| formula | space group | system | functional | result | observed |
|---|---|---|---|---|---|
| ScNbB₂ | Amm2 | - | N12 | density of states within about 0.2 eV of the Fermi energy 0.649 states/eV per atom; average electron speed at the Fermi level 3.098 10⁵ m/s | - |
| CaPdAlSi₂ | I4̄m2 | +3.6% equibiaxial strain in (100) | DFT-LDA | density of states within about 0.2 eV of the Fermi energy 0.225 states/eV per atom | - |
| Ca₂Pd₃Ga | R3̄m | - | SCAN | density of states within about 0.2 eV of the Fermi energy 0.386 states/eV per atom | - |
| ordered Ge₀.₂₅Si₀.₇₅ | Cc | - | DFT (PBEsol) | density of states within about 0.2 eV of the Fermi energy 0.150 states/eV per atom | - |
| NbZnI₄ | C2/m | - | BEEF-vdW | density of states within about 0.2 eV of the Fermi energy 0.770 states/eV per atom | - |
| MoSi2-type Cr₂Al | - | uniaxial strain ε = -2% along [100] | DFT (PBEsol) | density of states within about 0.2 eV of the Fermi energy 0.864 states/eV per atom; average electron speed at the Fermi level 2.709 10⁵ m/s; elastic strain energy 4.682 meV atom⁻¹; axial stress under uniaxial loading (tensile positive) -6.289 GPa | - |
| Ga₅N₄Sb | Imm2 | - | DFT-LDA | density of states within about 0.2 eV of the Fermi energy 0.111 states/eV per atom | - |
| ZrNi₄In | F4̄3m | - | HSE06 hybrid DFT | density of states within about 0.2 eV of the Fermi energy 0.561 states/eV per atom | - |
| ordered Sn₀.₈₇₅Ge₀.₁₂₅ | Cm | pressure: 2 GPa | r2SCAN meta-GGA | density of states within about 0.2 eV of the Fermi energy 0.045 states/eV per atom | - |
| Au | Fm-3m | -1.5% uniaxial strain along [001] | HSE06 hybrid DFT | density of states within about 0.2 eV of the Fermi energy 0.234 states/eV per atom; average electron speed at the Fermi level 16.35 10⁵ m/s; elastic strain energy 0.684 meV atom⁻¹; axial stress under uniaxial loading (tensile positive) -0.595 GPa | - |
| Ta₂RhNiCu₂Al₂ | P4̄m2 | cell parameters taken from Hf₂RhNiCu₂Al₂ | r²SCAN+rVV10 | density of states within about 0.2 eV of the Fermi energy 0.317 states/eV per atom | - |
| MnAu₂ | I4/mmm | - | HISS | density of states within about 0.2 eV of the Fermi energy 0.287 states/eV per atom; spin polarization near the Fermi level -21.39 %; largest single-site spin moment (m_max) 4.542 Bohr magnetons | ordered moment 3.6 μB (powder, for Mn, 0 K, neutron diffraction) |
| WCu₂Ni | Pmmm | cell parameters taken from WPt₂Ni | SOGGA | density of states within about 0.2 eV of the Fermi energy 0.836 states/eV per atom; average electron speed at the Fermi level 2.863 10⁵ m/s | - |
| Ca₄Pt₂FeNiN₂ | I4/mmm | - | DFT (PBEsol) | density of states within about 0.2 eV of the Fermi energy 0.368 states/eV per atom; spin polarization near the Fermi level -11.18 %; largest single-site spin moment (m_max) 1.273 Bohr magnetons | - |
| NiGe | P6/mmm | - | HSE06 hybrid DFT | density of states within about 0.2 eV of the Fermi energy 0.451 states/eV per atom; E − E(Pnma) 116.0 meV atom⁻¹ | - |
| Au₂AgGa | I4/mmm | cell parameters taken from Pt₂AgGa | r²SCAN-L | density of states within about 0.2 eV of the Fermi energy 0.308 states/eV per atom | - |
| Mg₂VTaN₄ | P2/m | - | r2SCAN meta-GGA | density of states within about 0.2 eV of the Fermi energy 0.249 states/eV per atom; spin polarization near the Fermi level 71.56 %; largest single-site spin moment (m_max) 1.448 Bohr magnetons | - |
| YScSe₂ | P4/mmm | - | HISS+SOC | density of states within about 0.2 eV of the Fermi energy 0.468 states/eV per atom; average electron speed at the Fermi level 7.885 10⁵ m/s | - |
| Rh2ZnIn | P4/mmm | - | AM05 | density of states within about 0.2 eV of the Fermi energy 0.327 states/eV per atom; average electron speed at the Fermi level 5.996 10⁵ m/s | - |
| Y6Al2O | Fm-3m | - | MS-B86bl | density of states within about 0.2 eV of the Fermi energy 0.851 states/eV per atom | - |
| VP₄ | C2/c | - | DFT (PBEsol) | density of states within about 0.2 eV of the Fermi energy 0.447 states/eV per atom | - |
| K₂SrIn | P4/mmm | - | r2SCAN meta-GGA | density of states within about 0.2 eV of the Fermi energy 1.100 states/eV per atom; intraband plasma frequency ω_p (isotropic average) 4.084 eV; ab-plane unscreened plasma frequency 4.309 eV; unscreened plasma frequency along c 3.594 eV; orientation-averaged ρλ product 17.23 10⁻¹⁶ Ω m²; (ρλ)_ab 15.30 10⁻¹⁶ Ω m² | - |
| TiMo₄AlC₂ | P6̄m2 | cell parameters taken from TiNb₄AlC₂ | r2SCAN meta-GGA | density of states within about 0.2 eV of the Fermi energy 0.650 states/eV per atom | - |
| RhIr | P3̄m1 | - | r2SCAN meta-GGA | density of states within about 0.2 eV of the Fermi energy 1.383 states/eV per atom; average electron speed at the Fermi level 4.430 10⁵ m/s; intraband plasma frequency ω_p (isotropic average) 8.529 eV; ab-plane unscreened plasma frequency 8.012 eV; unscreened plasma frequency along c 9.480 eV; orientation-averaged ρλ product 3.859 10⁻¹⁶ Ω m² | - |